First-principles data

O6 Si1 Sn1 Zn2 [R3], +1.6% biaxial strain in the (0001) plane; DFT (PBEsol); mean electron mass: 0.24 electron masses
S4 Se4 Sn3 Ti1 [C2/m], +2.4% uniaxial strain along [001], other dimensions held; r2SCAN meta-GGA; energy relative to the unstrained cell: 3.679 meV/atom; uniaxial stress, positive in tension: 2.058 GPa
N2 Ru1 Zr1 [P4/mmm]; MACE-MPA-0 (machine-learned potential); bulk modulus: 278 GPa
MoSSe [P-6m2]; rev-vdW-DF2 (remark: without LO-TO splitting); top optical phonon: 452 cm⁻¹ [measured: MoSSe (Janus 2H-type monolayer, P3m1): highest zone-centre phonon 444 cm⁻¹ (monolayer, 10 K, Raman)]
B4AlNAs4 [R3m]; DFT (PBEsol) (remark: without LO-TO splitting); top optical phonon: 889 cm⁻¹
ordered BiI₀.₅Br₀.₅ [Cm]; PBE+D3; volume: 37.4 Å³ per atom
Co3 O6 Te1 [R3]; HSE06 hybrid DFT (remark: not the ground state); net moment: 0.90 μB per atom
ordered Sn₀.₅Ge₂.₅N₄ [Pm]; DFT (PBEsol); mean electron mass: 0.22 electron masses
ordered W₀.₅Mo₀.₅Se₂ [P-6m2]; GLLB-SC; mean electron mass: 0.51 electron masses
Pb4 S1 Se1 Te2 [P2/m]; DFT (PBE); elastic Debye temperature: 189.0 K
Eu10RuHg3 [P63/mmc]; PBE+U; largest spin moment on one atom: 6.860 μB
Dy1 Fe2 Si2 [I4/mmm]; DFT (PBEsol); theoretical band gap: 0.00 eV
S [P3₂21], +1.5% biaxial strain in the (0001) plane; PET-OMAD-S+D3(BJ) (machine-learned potential); volume: 21.4 Å³ per atom [measured: unstrained S (Fddd): volume 25.76 Å³/atom (298 K, diffraction)]
Li1 Na1 O4 Sc2 [C2/m]; SevenNet-0 (machine-learned potential); volume: 11.3 Å³ per atom
P1 Se1 Ta4, 2D form; DFT (PBE) (remark: doubtful); work function: 3.78 eV
Au1 Hg1 Na1 [P-6m2]; DFT (PBE); lattice constant a: 4.914 Å; lattice constant c: 3.315 Å; density: 10.07 g/cm³; mean distance to the nearest neighbour: 2.987 Å
BN [F-43m], +3% uniaxial strain along [111], other dimensions held; GFN1-xTB (tight binding); theoretical smallest direct gap: 8.668 eV [measured: BN (hexagonal (layered), P63/mmc): smallest direct gap 6.42 eV (film, 300 K, photocurrent excitation spectroscopy)]
Cs2HgS [Fm-3m]; GW (G0W0 from LDA); theoretical band gap: 2.85 eV
Cr1 S4 V1 [P-6m2]; vdW-DF-C09; density of states within about 0.2 eV of the Fermi level: 0.446 states/eV per atom; spin polarisation near the Fermi level: -14.01 %; largest spin moment on one atom: 0.388 μB
Se2 Sn1, 2D form, +1.2% biaxial strain in its plane; SevenNet-l3i5 (machine-learned potential); energy relative to the unstrained cell: 2.126 meV/atom; mean in-plane stress, positive in tension: 0.625 N/m
scheelite SrWO₄ [I4₁/a], +3.6% uniaxial strain along [001], other dimensions held; optB88-vdW; hole mass (harmonic mean over directions): 2.530 m_e
ordered In₀.₅Ga₀.₅S [R3m], on the lattice of InGaSe2; HSE06@PBE; theoretical smallest direct gap: 1.124 eV
Ge1 Ni2 [P6₃/mmc]; PET-OMAD-S (machine-learned potential); volume: 11.4 Å³ per atom
Cl4 Mn1 Na2 [Pbam], +3% uniaxial strain along [001]; r2SCAN meta-GGA; net moment: 0.71 μB per atom
HfGeSi4N8 [I-4], -4.5% biaxial strain in the (001) plane; DFT (PBE); strain normal to the (001) plane: 6.577 %
Ag1 Cl1 Ni1 Sb1 [R3m]; SevenNet-0 (machine-learned potential) (remark: doubtful: it relaxed to a cell whose proportions differ from the given one's by over 8%); volume: 20.5 Å³ per atom
HfZrO4 [I41/a], +1.6% uniaxial strain along [001]; optB88-vdW; theoretical band gap: 4.40 eV
Au2 Cd2 O5 [P-3m1]; DFT-LDA (remark: doubtful: it includes the strain energy of another functional's geometry); energy of formation: -0.48 eV per atom
Al2 La1 O6 Y1 [R32], +1% uniaxial strain along [0001]; r2SCAN meta-GGA; mean transverse strain: -0.176 %
O3 Pb1 Si1 [Pm-3m], -0.8% biaxial strain in the (111) plane; HSE06@PBE; theoretical band gap: 2.58 eV
Hf1 N4 Ti1 Zr2 [Pmm2], -1% uniaxial strain along [100]; PET-OMat-S (machine-learned potential); volume: 11.4 Å³ per atom
Sb2 Se1 Te2, 2D form, +1% biaxial strain in its plane; PET-MAD-S 1.6+D3(BJ) (machine-learned potential); energy relative to the unstrained cell: 1.501 meV/atom; mean in-plane stress, positive in tension: 0.764 N/m